DFT results

At the r²SCAN level, TlRh$_{5}$S$_{8}$ (space group C2/m, monoclinic) shows an atomic volume of 18.7 Å³/atom. According to r²SCAN+rVV10, La$_{3}$BiSe$_{3}$ (space group Pm$\bar{3}$m, cubic) has a density of 5.91 g/cm³, an E$_{compound}$ − E$_{competing}$ phases of 280 meV per atom and a cohesive energy (E$_{coh}$) of 5.11 eV atom⁻¹. According to PBE, LiNbRh2 (space group Fm-3m) has an atomic volume of 14.4 Å³/atom. At the r²SCAN level, NaBa$_{2}$Fe$_{3}$O$_{7}$ (space group R3, rhombohedral) shows a density of 4.56 g/cm³ and a cohesive energy (E$_{coh}$) of 5.07 eV atom⁻¹. At the r²SCAN+U+rVV10 level, Mn$_{2}$O$_{3}$(OH) (space group P2$_{1}$, monoclinic) shows a net spin moment of 1.00 μ_B/atom. At the the learned potential PET-MAD, at its own relaxed structure and not DFT's level, HgThTa$_{2}$O$_{8}$ (space group P2, monoclinic) shows a MLIP-relaxed volume of 13.21 Å³/atom, a MLIP formation energy (MLIP-relaxed structures) of -2.914 eV atom⁻¹ and a machine-learned force field energy above the hull of competing phases at MLFF-optimised geometries of 30 meV per atom. At the r²SCAN+rVV10 level, CoFeCl$_{4}$ (space group Imma, orthorhombic) shows an atomic volume of 20.7 Å³/atom. At the r²SCAN+U level, Tl2VF5 (space group P4/mmm) shows a net spin moment of 0.00 μ_B/atom. At the r²SCAN+U level, ferric molybdate (Fe$_{2}$Mo$_{3}$O$_{12}$) (space group Pm, monoclinic) shows a net spin moment of 0.00 μ_B/atom. According to r²SCAN+rVV10, Tl$_{2}$PbSnTe$_{4}$ (space group I$\bar{4}$2m, tetragonal) has an atomic volume of 34.0 Å³/atom. At the HSE06 level, AgIn$_{2}$S$_{3}$I (space group Cm, monoclinic) shows a theoretical energy gap of 1.74 eV. According to r²SCAN, LiTiF$_{4}$ (space group I4$_{1}$/a, tetragonal) has a net spin moment of 0.17 μ_B/atom. According to r²SCAN+rVV10, ThSeS (space group Pnma, orthorhombic) has a net spin moment of 0.00 μ_B/atom. According to r²SCAN+U fit to orders, CsCoO$_{2}$ (space group Pnma, orthorhombic) (transition: Néel) has a Curie-Weiss temperature from energy mapping of -1464 K, a magnon bandwidth from energy mapping of 166 meV and a spin-wave velocity (total-energy mapping) of 57.1 km/s. At the r²SCAN level, TlCrS$_{2}$ (space group R$\bar{3}$m, rhombohedral) shows a density of 6.41 g/cm³, an E$_{compound}$ − E$_{competing}$ phases of 17 meV per atom and a cohesive energy (E$_{coh}$) of 3.70 eV atom⁻¹. According to r²SCAN+rVV10, BiBeCl$_{5}$ (space group C2/c, monoclinic) has an atomic volume of 25.4 Å³/atom. According to r²SCAN+rVV10, AgGaI4 (space group P-42c) has a density of 5.00 g/cm³, an E$_{compound}$ − E$_{competing}$ phases of 13 meV per atom and a cohesive energy (E$_{coh}$) of 2.47 eV atom⁻¹. According to r²SCAN, YNi$_{3}$Be (space group Pm$\bar{3}$m, cubic) has a net spin moment of 0.09 μ_B/atom. According to PBEsol, Zr5Sb3P (space group P63/mcm) has a heat of formation of -1.01 eV atom⁻¹. According to r²SCAN, NiAs-type CuSn has a bulk modulus K of 90 GPa. At the r²SCAN+rVV10 level, Li$_{5}$GeN$_{3}$ (space group C2/m, monoclinic) shows a net spin moment of 0.00 μ_B/atom. At the r²SCAN level, FeIr (space group Pm$\bar{3}$m, cubic) shows a heat of formation of -0.20 eV atom⁻¹. At the r²SCAN level, Ni12P5 (space group I4/m) shows a heat of formation of -0.48 eV atom⁻¹. Experiment gives KNi2Se2 (I4/mmm) a volume of 20.49 Å³/atom (diffraction). According to PBE, ThCr2Si2-type KNi$_{2}$Se$_{2}$ (space group I4/mmm, tetragonal) has an atomic volume of 20.5 Å³/atom. According to HSE06, Sr2ScTaO6 (space group P21/c) has an atomic volume of 13.1 Å³/atom. At the r²SCAN+rVV10 level, K$_{3}$Mn$_{2}$OsH$_{9}$ (space group R$\bar{3}$m, rhombohedral) shows a net spin moment of 0.00 μ_B/atom. At the HSE06 level, plutonium tetrafluoride (PuF$_{4}$) (space group P$\bar{4}$2$_{1}$c, tetragonal) shows a theoretical energy gap of 3.67 eV. According to r²SCAN+U, RbCo2O4 (space group Cc) has a net spin moment of 0.14 μ_B/atom. In experiments on CsCN (Pm-3m), the density is 3.34 g/cm³. At the r²SCAN level, cesium cyanide (CsCN) (space group R3m, rhombohedral) shows a density of 3.46 g/cm³, an E$_{compound}$ − E$_{competing}$ phases of 89 meV per atom and a cohesive energy (E$_{coh}$) of 4.74 eV atom⁻¹. According to r²SCAN+rVV10, NaC$_{4}$Bi$_{2}$ (space group P2$_{1}$/m, monoclinic) has an atomic volume of 18.9 Å³/atom. At the r²SCAN+U level, nickel metasilicate (NiSiO$_{3}$) (space group R$\bar{3}$, rhombohedral) shows a density of 5.12 g/cm³ and an E$_{compound}$ − E$_{competing}$ phases of 89 meV per atom. According to HSE06, Bi$_{2}$TiO$_{5}$ (space group I4mm, tetragonal) has a theoretical minimum direct energy gap of 3.50 eV.